- In7As3Te6 (F222): HSE06 calculated band-gap energy 0.89 eV
- NbAl5 (R32): PBEsol calculated band-gap energy 0.00 eV
- Th4CHS (Imma): r²SCAN calculated band-gap energy 0.00 eV
- Ag3VS4 (P-43m): HSE06 calculated band-gap energy 1.76 eV
- Ca2SnO4 (P-62m): HSE06 calculated band-gap energy 4.38 eV; vs experimental value: Ca2SnO4 (Pbam): band gap 5.05 eV
- Mg4W3Mo3O16 (P3m1): HSE06 calculated band-gap energy 2.40 eV
- ScZrV2O6 (R3): HSE06 calculated band-gap energy 1.07 eV
- Sr4Sn2Se9 (Pbam): HSE06 calculated band-gap energy 1.58 eV
- K2Pd3Te4 (Fddd): HSE06 calculated band-gap energy 0.95 eV
- NaIrSe2 (P-3m1): an optimally tuned hybrid with spin-orbit coupling calculated band-gap energy 1.47 eV
- WRe2Te4 (P-1): HSE06 calculated band-gap energy 1.02 eV
- zinc-blende CdSe (F-43m), start: HSE06: GW (G0W0 from HSE06) calculated band-gap energy 1.97 eV; vs experimental value: band gap 1.7 eV (zincblende, 300 K)
- K4Zn7Sn6Sb10 (R3c): HSE06 calculated band-gap energy 0.51 eV
- Ba5PdHf4O14 (P4/m): HSE06 calculated band-gap energy 4.27 eV
- Ga3OCl5 (P-1): r2SCAN+rVV10 calculated band-gap energy 4.03 eV
- GaSb-I: HSE06 calculated band-gap energy 0.77 eV; vs experimental value: band gap 0.68 eV (300 K)
- Au2MoO4 (C222): HSE06 calculated band-gap energy 0.63 eV
- ordered ScTa0.25Nb0.75O4 (Pmm2): r²SCAN calculated band-gap energy 3.14 eV
- CdGe2Se (Pmn21): G0W0 with spin-orbit coupling calculated band-gap energy 0.66 eV
- PbCd6O8 (Fm-3m): HSE06 calculated band-gap energy 1.29 eV
- Ba2ZnS3 (Pnma): G0W0 with spin-orbit coupling calculated band-gap energy 3.50 eV; vs experimental value: band gap 3.18 eV (powder, optical absorption spectrum)
- ordered CdTe0.5Se0.5 (I-42d): HSE06 calculated band-gap energy 1.46 eV
- CdS (P63/mmc): HSE06 calculated band-gap energy 2.06 eV; vs experimental value: CdS (wurtzite, P63mc): band gap 2.5 eV
- Mg2ZrAlB8 (P6/mmm): r²SCAN calculated band-gap energy 0.00 eV
- LaNb3S6 (P6322): HSE06 calculated band-gap energy 1.23 eV
- Hf2BTe (P63/mmc): r²SCAN calculated band-gap energy 0.00 eV
- Ba3Al2Sb4 (Fdd2): r²SCAN calculated band-gap energy 0.28 eV
- Li3Lu3Te2O12 (Ia-3d): HSE06 calculated band-gap energy 5.24 eV
- Ba2GdSbO6 (Fm-3m): r²SCAN calculated band-gap energy 4.66 eV; vs experimental value: band gap 4.46 eV (UV-Vis reflectance)
- BO (I-42d): HSE06 calculated band-gap energy 4.47 eV
- ordered Ga0.5Al0.5GeSi2Te (R-3m): HSE06 calculated band-gap energy 1.18 eV
- ordered CdGe0.5Si0.5P2 (I-4): HSE06 calculated band-gap energy 2.09 eV